Computed values

In2AlP2As (P-3m1, no. 164)
functional: DFT (PBEsol)
resistivity at 300 K: 38.9 μΩ cm

MgCuSe2 (Cm, no. 8)
functional: PET-OMat-S (machine-learned potential)
shear modulus (Hill average): 8.25 GPa
Young's modulus (Hill average): 23.54 GPa
Poisson's ratio (Hill average): 0.427
longitudinal speed of sound in a polycrystal: 3.877 km/s
transverse speed of sound in a polycrystal: 1.387 km/s
elastic Debye temperature: 163.1 K

orthorhombic platinum monogermanide, biaxially strained by +3% in the (001) plane
functional: DFT (PBEsol)
volume: 16.6 Å³/atom
lab value: unstrained PtGe (Pnma): volume = 16.08 Å³/atom (diffraction)

LaAl (Pm-3m, no. 221), in the YAl lattice
functional: DFT-LDA
density of states within about 0.2 eV of the Fermi level: 0.477 states/eV per atom
mean Fermi velocity: 4.374 10⁵ m/s

BiInS3 (P2_1/m, no. 11)
functional: HSE06 hybrid DFT
remark: doubtful: it includes the strain energy of another functional's geometry
formation energy: -0.50 eV/atom

HfRhBi (F-43m, no. 216)
functional: DFT (PBEsol)
formation energy: -0.66 eV/atom

BeHgZnTe3 (Imm2)
functional: MACE-MPA-0 (machine-learned potential)
bulk modulus: 48 GPa

VMo2CrO6 (R3, no. 146)
functional: DFT-LDA
density of states within about 0.2 eV of the Fermi level: 0.445 states/eV per atom